Computed values

We ran PBEsol on SnZrSiGeO7 (space group P1) and found that its volume is 13.2 Å³/atom.

When Ta4W (space group R-3m) is calculated with PET-OMAD-S (machine-learned potential), the lowest optical phonon at the zone centre (negative if imaginary) is 102.2 cm⁻¹.

We ran r²SCAN50 on CdHg3ZnS5 (space group R3m) and found that its calculated band gap is 3.34 eV.

When WMo3 (space group Cmmm) is calculated with HSE06, the formation energy is 0.01 eV/atom.

We ran EAM (force field) on NiCu3 (space group Pmmm) (remark: without LO-TO splitting) and found that its highest zone-center phonon is 289 cm-1.

When Si4GeSn3 (space group Cm) is calculated with PBEsol, the volume is 25.3 Å³/atom.

We ran PBEsol on NaZr2AsTe2 (space group R-3m) and found that its density of states within about 0.2 eV of the Fermi level is 0.312 states/eV per atom, its shear modulus (Hill average) is 30.44 GPa, its Young's modulus (Hill average) is 77.41 GPa, its elastic constant C11 is 102.5 GPa, its elastic constant C12 is 38.19 GPa and its elastic constant C13 is 36.93 GPa.

We ran HSE06 on Pb2Sn4Se5Te (space group P3m1) (remark: doubtful: it includes the strain energy of another functional's geometry) and found that its formation energy is -0.44 eV/atom.

When Cu2CdSiSTe3 (space group Cm) is calculated with AM05, the calculated smallest direct gap is 0.413 eV.

When TiNbAl2 (space group Pmn21) is calculated with PBEsol, the formation energy is -0.33 eV/atom.

We ran PBEsol on KSr2NSe (space group P4/mmm) and found that its elastic constant C44 is 16.93 GPa, its Poisson's ratio (Hill average) is 0.227, its longitudinal speed of sound in a polycrystal is 4.441 km/s, its transverse speed of sound in a polycrystal is 2.640 km/s and its elastic Debye temperature is 292.2 K.

When Ba3ZnCdSb4 (space group Cm) is calculated with HSE06, the calculated band gap is 0.00 eV.

When Ti2RuRh (space group Fm-3m) is calculated with PET-OMAD-S (machine-learned potential) (remark: without LO-TO splitting), the highest zone-center phonon is 256 cm-1.

When B1 NaBr (ε_[110] = +2%, uniaxial) is calculated with HSE06@PBE, the calculated smallest direct gap is 5.215 eV. When unstrained NaBr (rock-salt, Fm-3m) is measured, the band gap is 7.5 eV (approximate).

We ran B3PW91 on Rb2ZrClI5 (space group I4mm) and found that its calculated band gap is 3.08 eV.

We ran MACE-MPA-0 (machine-learned potential) on CdHgSeTe (space group Pm) (ε_[001] = -1.6%, uniaxial) (remark: without LO-TO splitting) and found that its highest zone-center phonon is 161 cm-1.

When AlSb (space group P63/mmc) (-2% biaxial strain in the (0001) plane) is calculated with PBEsol, the density of states within about 0.2 eV of the Fermi level is 0.395 states/eV per atom, the mean Fermi velocity is 7.649 10⁵ m/s and the mean in-plane stress, positive in tension is -1.342 GPa.

When Rb2NaIrO6 (space group Fm-3m) is calculated with vdW-DF-cx, the volume is 15.1 Å³/atom.

We ran PBEsol on LaInSe3 (space group P21/m) (lattice fixed to that of YInSe3) and found that its calculated band gap is 1.53 eV.

We ran HSE06 on GaSiP (space group R3m) and found that its calculated smallest direct gap is 2.083 eV.

When K4CdP2 (space group R-3m) is calculated with PET-OMAD-S (machine-learned potential), the volume is 35.0 Å³/atom.

When HfS2 (space group Fd-3m) is calculated with r²SCAN, the Poisson's ratio (Hill average) is 0.222, the longitudinal speed of sound in a polycrystal is 4.019 km/s, the transverse speed of sound in a polycrystal is 2.404 km/s and the elastic Debye temperature is 278.6 K.

We ran PBEsol on MnP-type NiSi (space group Pnma) (+2% uniaxial strain along [100], other dimensions held) (remark: without LO-TO splitting) and found that its highest zone-center phonon is 402 cm-1. Experimentally, NiSi (Pnma) has a highest zone-centre phonon of 398 cm⁻¹ (film, Raman scattering at room temperature).

When Ga2AlAs3 (space group P3m1) (ε_biax = +3.6% in the (0001) plane, all other strains zero) is calculated with HSE06, the calculated band gap is 0.93 eV.

When Sn3Si6C (space group Imm2) (at 2 GPa) is calculated with HSE06, the volume is 21.2 Å³/atom.

When Cd5S3Se2 (space group I-4m2) is calculated with r²SCAN, the volume is 26.7 Å³/atom.

We ran HSE06 on AuIrO2 (space group P63/mmc) and found that its volume is 13.0 Å³/atom.

When ScMnPt2 (space group I4/mmm) is calculated with r²SCAN, the magnetic moment is 1.12 μB/atom.

When Cu3AsS4 (space group P-43m) is calculated with r²SCAN, the lattice constant a is 5.259 Å, the density is 4.496 g/cm³, the mean distance to the nearest neighbour is 2.274 Å, the shortest distance from S to its first shell of neighbours is 2.270 Å and the longest distance from S to its first shell of neighbours is 2.298 Å. Measurements on Cu3AsS4 (enargite, Pmn21) find a density of 4.45 g/cm³ (natural mineral).

When Zn4SeSPo2 (space group I-4) is calculated with r²SCAN, the calculated band gap is 0.90 eV.

We ran r²SCAN on Pt3Au6ZnHg2 (space group Cmm2) (+1% (100) biaxial strain) and found that its density of states within about 0.4 eV of the Fermi level is 0.303 states/eV per atom, its energy relative to the unstrained cell is 0.890 meV/atom and its mean in-plane stress, positive in tension is 0.878 GPa.

We ran PET-OMAD-S (machine-learned potential) on Sr4Mg4SiGe3 (space group Pm) and found that its formation energy is -0.53 eV/atom.